| compound | symmetry | system | lab value | theory | remark | result |
|---|---|---|---|---|---|---|
| Ag8Cu | - | (001) film, about 11 Å thick ({311} on the underlying cubic axes), with Au for the outermost Ag | - | DFT (PBEsol) | - | work function 4.99 eV |
| L12 Pt3Al | - | - | - | PBEsol+SOC | - | density of states within about 0.4 eV of the Fermi level 0.596 states/eV per atom |
| Mg2Si | Fm-3m | - | smallest direct gap 2.17 eV (roughly, at 77 K, by reflectivity) | HSE06@PBE | - | calculated smallest direct gap 2.563 eV |
| LaCoNiAs2 | - | (100) surface slab, about 8 Å thick, with neodymium in place of the outermost lanthanum | - | DFT (PBEsol) | - | work function 4.08 eV |
| TlInSe | C2/m | - | - | PET-OMat-S (machine-learned potential) | - | shear modulus (Hill average) 11.01 GPa; Young's modulus (Hill average) 28.16 GPa; Poisson's ratio (Hill average) 0.279; longitudinal speed of sound in a polycrystal 2.272 km/s; transverse speed of sound in a polycrystal 1.258 km/s; elastic Debye temperature 131.9 K |
| La2Ni2GeSi | P4mm | Ga_Si, 1-in-4 replacement | - | r2SCAN meta-GGA | - | substitution energy 0.40 eV |
| (001) NiSiO3 surface | C2/c | 9.7 Å thick | - | DFT (PBEsol) | doubtful: the cells may differ in a second way, such as a distortion that only some of them made, so their differences needn't come from the stated change | surface energy 1.09 J/m2 |
| V3AlC2 | P63/mmc | N substituting for C, 1 in 16 | - | r2SCAN+rVV10 | - | density of states within about 0.4 eV of the Fermi level 0.485 states/eV per atom |
| Cs3KAg2SbAs | Pm | - | - | r2SCAN meta-GGA | - | formation energy -0.49 eV/atom |
| orthorhombic CsMnO4 | Pnma | (001) surface, 11.9 Å film | - | HISS+SOC | - | ionization energy 8.97 eV |
| In4Se3S | P-6m2 | As substituting for Se (site 2 of 3), 1 in 18 | - | r2SCAN+D3(BJ) | doubtful | net spin moment of the cell 0.125 μB; largest spin moment on one atom 0.041 μB |
| Be3HgZn2Te6 | Cm | - | - | r2SCAN meta-GGA | - | hole mass (harmonic mean over directions) 0.469 m_e |
| HfSiO4 | I41/amd | - | - | PBE0@PBE | - | calculated smallest direct gap 8.617 eV |
| In3BiTe4 | I4/mmm | neutral Te vacancy (next to 2 Bi and 4 In), 32-atom cell | - | r2SCAN meta-GGA | - | mean outward shift of the defect site's first shell of neighbours -0.356 Å; largest shift of a host atom 1.694 Å |
| rosiaite-type CaSb2O6 | - | - | - | G0W0+BSE | - | binding energy of the lowest direct exciton 0.852 eV; energy of the lowest bright exciton 5.184 eV; refractive index at 589 nm with excitons 1.835 |
| Ag2CO3 | P-6 | B substituting for C (site 1 of 3), 1 in 6 | - | DFT (PBEsol) | doubtful | net spin moment of the cell 0.248 μB; largest spin moment on one atom 0.014 μB |
| MgVN2 | R-3m | - | - | SCAN+rVV10 | - | density of states within about 0.2 eV of the Fermi level 0.222 states/eV per atom; mean Fermi velocity 2.312 10⁵ m/s; spin polarisation near the Fermi level 64.29 %; largest spin moment on one atom 0.990 μB |
| CdO | P3m1 | In_Cd (site 2 of 6), 1-in-24 replacement | - | SevenNet-l3i5 (machine-learned potential) | - | substitution energy -1.22 eV |
| T′-La4Ni3O8 | - | Ti_Ni (site 1 of 2), 1-in-6 replacement | - | PBEsol+DMFT | - | largest lasting moment of a d shell in the paramagnet 0.936 μB; largest instantaneous moment of a d shell 1.208 μB |
| Y2Ni2Se | R-3m | (11-20) surface, 7.8 Å film | - | DFT (PBEsol) | - | net magnetic moment 0.00 μB/atom |
| Cd2HgZn5S8 | Cm | P_S (site 8 of 8), x_P = 6.25% | - | r2SCAN meta-GGA | - | calculated widest gap near the Fermi level 1.462 eV; calculated gap between filled and empty levels 0.000 eV |
| (001) SrHN surface | Cmcm | 10.8 Å thick | - | DFT-LDA | - | calculated band gap 1.22 eV |
| FePdPt3 | Cm | - | - | r2SCAN meta-GGA | - | formation energy -0.19 eV/atom |
| (110) LaTa2Ru3 surface | P4/mmm | 8.9 Å thick | - | r2SCAN meta-GGA | - | density of states within about 0.2 eV of the Fermi level 0.935 states/eV per atom |